DFT results

Task: estimate the r²SCAN result for CaRuPdSi2 (space group I-4m2) (remark: metallic, and in good metals electrons carry most of the heat).
Answer: K/μ 1.59, compressional wave velocity 6.26 km s⁻¹, shear sound velocity 3.66 km s⁻¹, Debye sound velocity vD 4.06 km s⁻¹, Debye temperature (ΘD) 471 K and minimum lattice thermal conductivity κ_min 1.1 W/m·K

Task: estimate the r²SCAN result for orthorhombic Ti6AuZn5 (space group Cmmm).
Answer: formation energy -0.30 eV/atom

Q: What does r²SCAN give for orthorhombic Sc2TiIn (space group Cmcm)?
A: The Sc 3d orbital occupancy per atom is 1.8, the normalized first moment of the occupied Sc 3d projected density of states about EF is -1.20 eV, the Ti 3d orbital occupancy per atom is 2.9, the normalized first moment of the occupied Ti 3d projected density of states about EF is -0.83 eV, the In 5s orbital occupancy per atom is 1.3 and the normalized first moment of the occupied In 5s projected density of states about EF is -5.86 eV.

Task: estimate the HSE result for monoclinic Gd(OH)2I (space group P21/m).
Answer: computed min. direct gap 3.75 eV and computed Eg (with SOC) 3.37 eV

Task: estimate the HSE result for hexagonal CeCd3P3 (space group P63/mmc).
Answer: computed min. direct gap 1.16 eV

Q: What does r²SCAN give for cubic LaIrSi (space group P213)?
A: The volume per atom is 22.0 Å³ per atom.
When LaIrSi (P213) is measured, the volume is 21.47 Å³/atom (diffraction).

Q: What does r2SCAN+rVV10 give for orthorhombic (NH4)2C2O4·H2O (space group P21212)?
A: The Vzz at the C nucleus is 3.77 ×10²¹ V/m², the electric field gradient asymmetry η at the carbon nucleus is 0.24, the Vzz at the N nucleus is 0.122 ×10²¹ V/m², the electric field gradient asymmetry η at the nitrogen nucleus is 0.54, the modulus of the nitrogen nuclear quadrupole coupling e²Qq/h is 0.060 MHz and the highest pure quadrupole resonance frequency of nitrogen is 0.053 MHz.

Q: What does r²SCAN give for rhombohedral Ta6Fe7 (space group R-3m)?
A: The net magnetic moment μ is 0.00 μ_B/atom.

Q: What does r²SCAN give for LiAg4F7 (space group P1)?
A: The electron effective mass mn* (density of states) is 13 m0, the effective density of states in the conduction band at 300 K is 1.2e+21 cm^-3, the spacing of the two lowest conduction bands in the spin channel of the CBM is 0.08 eV, the effective mass (holes) is 22 m0, the mdh* is 16 m0 and the valence band effective density of states Nv at 300 K is 1.7e+21 cm^-3.

Task: estimate the r²SCAN result for Hf4CN (space group I41md).
Answer: volume per atom 15.8 Å³ per atom

Q: What does r2SCAN shifted to the HSE06 gap+SOC give for cubic Ca3BiP (space group Pm-3m)?
A: The optical absorption coefficient for vertical transitions at a wavelength of 589 nm is 28 per μm and the limiting efficiency of a 0.5-micrometre-thick solar cell based on the direct absorption spectrum is 2.2 %.

Task: estimate the r²SCAN result for hexagonal Ba3HfIr2O9 (space group P63/mmc).
Answer: onset of interband transitions 0.49 eV, solar absorptance of an opaque sample 79 %, visible transmittance T_vis at a film thickness of 10 nm 70 %, energy width ΔE of the hyperbolic window 0.00 eV and interband ε2 averaged over 800–2500 nm 2.7

Q: What does r2SCAN+rVV10 give for the 155Gd Mössbauer parameters of triclinic NaGdCl4 (space group P-1)?
A: The Gd Mössbauer isomer shift with respect to a source in SmPd3 is 0.57 mm/s, the Gd quadrupole coupling constant is -3.15 mm/s, the Vzz at the Gd nucleus is -7.16 ×10²¹ V/m² and the electric field gradient asymmetry η at the gadolinium nucleus is 0.72.

Q: What does r²SCAN give for Cs2NaCo(CN)6 (space group P21/c)?
A: The shear modulus is 8.0 GPa, the E is 21.3 GPa, the Poisson ratio is 0.34, the mass density is 2.70 g/cm³, the B is 21.7 GPa and the universal elastic anisotropy (AU) is 1.0.

Q: What does r2SCAN+U give for orthorhombic NaUO2Cl2 (space group Amm2)?
A: The minimum U–O interatomic distance is 2.06 Å, the minimum U–Cl interatomic distance is 2.70 Å and the minimum Na–Cl interatomic distance is 2.79 Å.

Task: estimate the r²SCAN result for Li2MnNpS4 (space group P2/m).
Answer: formation energy -1.55 eV/atom

Q: What does r2SCAN+rVV10 give for triclinic C9H10Br2O (space group P-1)?
A: The me* is 1.50 m0.

Q: What does r²SCAN give for tetragonal Mn2PdPt (space group I4/mmm)?
A: The density of states at the Fermi level is 0.10 per eV per atom.

Q: What does r²SCAN give for Ti3Nb2In3 (space group Immm)?
A: The In 5p orbital occupancy per atom is 2.4 and the normalized first moment of the occupied In 5p projected density of states about EF is -3.00 eV.

Task: estimate the r²SCAN result for AgZn8Ga2 (space group C2/m).
Answer: CIE 1976 lightness 92, redness (a*) 0.00, yellowness (b*) 2 and chroma (C*ab) 2

Q: What does r2SCAN+U give for monoclinic Ca2MnVO6 (space group P21/m)?
A: The K/μ is 1.86, the compressional wave velocity is 8.10 km s⁻¹, the shear sound velocity is 4.54 km s⁻¹, the Debye sound velocity vD is 5.05 km s⁻¹, the Debye temperature (ΘD) is 678 K and the minimum lattice thermal conductivity κ_min is 1.9 W/m·K.

Task: estimate the r2SCAN+rVV10 result for rhombohedral ordered Rb0.5Na0.5I (space group R-3m).
Answer: volume per atom 40.1 Å³ per atom

Task: estimate the HSE result for tetragonal LaGdZn2Sb2O2 (space group P4mm).
Answer: computed min. direct gap 0.78 eV

Q: What does r²SCAN give for La3Au2Ge4 (space group C2/m)?
A: The shear modulus is 45.9 GPa, the E is 117 GPa, the Poisson ratio is 0.27, the mass density is 8.48 g/cm³, the B is 82.7 GPa and the universal elastic anisotropy (AU) is 0.17.